{"compound": "Nb2Zr2Ca2SrO12", "space_group": "R-3m", "method": "WC", "calculated band-gap energy [eV]": 2.26}
{"compound": "wurtzite AlN", "space_group": "P63mc", "method": "AM05", "C13 [GPa]": 107.7, "C33 [GPa]": 353.4, "C44 [GPa]": 112.0, "measured": "C13 99 GPa (wurtzite, 298 K), C33 395 GPa (wurtzite), C44 124.6 GPa (single crystal, 300 K)"}
{"compound": "PdPtK4", "space_group": "R-3m", "method": "PBEsol0", "calculated band-gap energy [eV]": 1.58}
{"compound": "β-NaFeO2-type ZnGeN2", "system": "(001) biaxial strain, ε = -2%", "method": "PBE+D3", "effective mass of electrons [m_e]": 0.18}
{"compound": "Al4Ni3", "space_group": "R-3m", "system": "+2.25% shear, axes [0001] and [1-100]", "method": "MEAM (force field)", "E_strain [meV/atom]": 1.348, "shearing stress [GPa]": 1.407}
{"compound": "15R-ZnS", "method": "r²SCAN", "formation energy [eV per atom]": -1.00, "measured": "ZnS (F-43m): formation enthalpy -206.1 kJ/mol"}
{"compound": "tetragonal ZrSrO3", "method": "r²SCAN", "calculated direct band gap [eV]": 4.266}
{"compound": "SrLi4N2", "space_group": "I4_1/amd", "system": "(001) biaxial strain, ε = -0.5%", "method": "PBEsol+D3(BJ)", "effective mass of electrons [m_e]": 0.26}
{"compound": "bcc Co", "method": "GGA-PBE", "V/N [Å3/atom]": 11.0, "measured": "Co (Fm-3m): volume 11.13 Å³/atom (291 K, diffraction)"}
{"compound": "MoWS4", "space_group": "P-6m2", "method": "r²SCAN+D3(BJ)", "unit-cell edge length a [angstrom]": 3.169, "c [angstrom]": 12.36, "mass density [g/cm^3]": 6.305, "⟨dNN⟩ [angstrom]": 2.403, "shortest S–X distance (X in the first shell) [angstrom]": 2.400, "maximum first-shell bond length around sulfur [angstrom]": 2.405}
{"compound": "TiSn3S8", "space_group": "R-3m", "method": "GGA-PBEsol", "hole effective mass mh* harmonically averaged over directions [m_e]": 0.935}
{"compound": "Sc2YTiO6", "space_group": "R32", "system": "under 10 GPa", "method": "mBJ", "maximum local spin moment [μ_B]": 0.923}
{"compound": "Cd2SeTe", "space_group": "P3m1", "method": "GGA-PBE", "calculated band-gap energy [eV]": 0.17}
{"compound": "SiSe2", "space_group": "I-42d", "system": "on the lattice of SiS2", "method": "GGA-PBEsol", "calculated band-gap energy [eV]": 1.27, "measured": "unstrained SiSe2 (phase not stated): band gap 2.4 eV"}
{"compound": "In3La", "space_group": "Pm-3m", "method": "GGA-PBE", "density of electronic states g(E) within roughly 0.2 eV on either side of the Fermi level [states/eV per atom]": 0.526, "mean Fermi velocity ⟨vF⟩ [10⁵ m/s]": 5.915, "G_Hill [GPa]": 27.91, "Hill-averaged Young's modulus [GPa]": 70.58, "C11 [GPa]": 83.27, "C12 [GPa]": 33.33}
{"compound": "SnTiSr2O6", "space_group": "P4/mmm", "method": "GGA-PBEsol", "unit-cell edge length a [angstrom]": 5.622, "c [angstrom]": 3.994, "mass density [g/cm^3]": 5.759, "⟨dNN⟩ [angstrom]": 2.130, "shortest Sn–X distance (X in the first shell) [angstrom]": 1.997, "maximum first-shell bond length around tin [angstrom]": 2.039}
{"compound": "NbTiSi4", "space_group": "Amm2", "method": "PET-OMAD-S (machine-learned potential)", "bulk elastic modulus [GPa]": 144}
{"compound": "Ruddlesden-Popper TiEu2O4", "method": "LDA", "calculated band-gap energy [eV]": 0.00}
{"compound": "TiSnPb2O6", "space_group": "R3m", "method": "GGA-PBEsol", "effective mass of electrons [m_e]": 0.85}
{"compound": "PbGeS2", "space_group": "Pmc2_1", "system": "under uniaxial strain of -0.5% in the [100] direction", "method": "rev-vdW-DF2", "maximum first-shell bond length around sulfur [angstrom]": 2.501, "mean transverse strain ε_trans [%]": 0.206}
{"compound": "WC", "space_group": "R3m", "system": "ε_biax = -3.6% in the (0001) plane, all other strains zero", "method": "LDA", "density of electronic states g(E) within roughly 0.2 eV on either side of the Fermi level [states/eV per atom]": 0.365, "mean Fermi velocity ⟨vF⟩ [10⁵ m/s]": 4.863, "E_strain [meV/atom]": 82.81, "⟨σ∥⟩ (tension positive) [GPa]": -40.09}
{"compound": "6H-SiC", "system": "initially P63mc", "method": "PET-OMAD-S (machine-learned potential)", "formation energy [eV per atom]": -0.27, "measured": "formation enthalpy -65.2 kJ/mol (6H, 298 K)"}
{"compound": "HfGeSi2O8", "space_group": "I-4m2", "system": "(001) biaxial strain, ε = -0.8%", "method": "GGA-PBE", "unit-cell edge length a [angstrom]": 6.394, "c [angstrom]": 6.069, "mass density [g/cm^3]": 5.827, "⟨dNN⟩ [angstrom]": 1.706, "shortest O–X distance (X in the first shell) [angstrom]": 1.625, "maximum first-shell bond length around oxygen [angstrom]": 1.657}
{"compound": "Si4C3Ge", "space_group": "R3m", "method": "rev-vdW-DF2", "density of electronic states g(E) within roughly 0.2 eV on either side of the Fermi level [states/eV per atom]": 0.246}
{"compound": "bcc W", "method": "GGA-PBE", "density of electronic states g(E) within roughly 0.2 eV on either side of the Fermi level [states/eV per atom]": 0.446, "mean Fermi velocity ⟨vF⟩ [10⁵ m/s]": 8.024}
{"compound": "CuF", "space_group": "F-43m", "method": "LAK", "density of electronic states g(E) within roughly 0.2 eV on either side of the Fermi level [states/eV per atom]": 1.329, "mean Fermi velocity ⟨vF⟩ [10⁵ m/s]": 0.859}
{"compound": "Al3ScO6", "space_group": "R3", "method": "HSE", "calculated direct band gap [eV]": 7.199}
{"compound": "WTiC", "space_group": "P3m1", "method": "RPBE", "density of electronic states g(E) within roughly 0.2 eV on either side of the Fermi level [states/eV per atom]": 0.316, "mean Fermi velocity ⟨vF⟩ [10⁵ m/s]": 2.210}
{"compound": "MnGe3SSe3", "space_group": "R3m", "method": "GGA-PBEsol", "maximum local spin moment [μ_B]": 4.357}
{"compound": "BaInBi", "space_group": "P63/mmc", "method": "MACE-MPA-0 (machine-learned potential)", "formation energy [eV per atom]": -0.54}
{"compound": "AuLi2Cl3", "space_group": "P-3m1", "system": "constrained to the In2AuCl3 lattice", "method": "GGA-PBEsol", "⟨dNN⟩ [angstrom]": 2.950, "mean Li-site bond distance (CN = 6) [angstrom]": 3.009}
{"compound": "ZnSrBaO3", "space_group": "Imm2", "method": "GGA-PBE", "effective mass of electrons [m_e]": 0.58}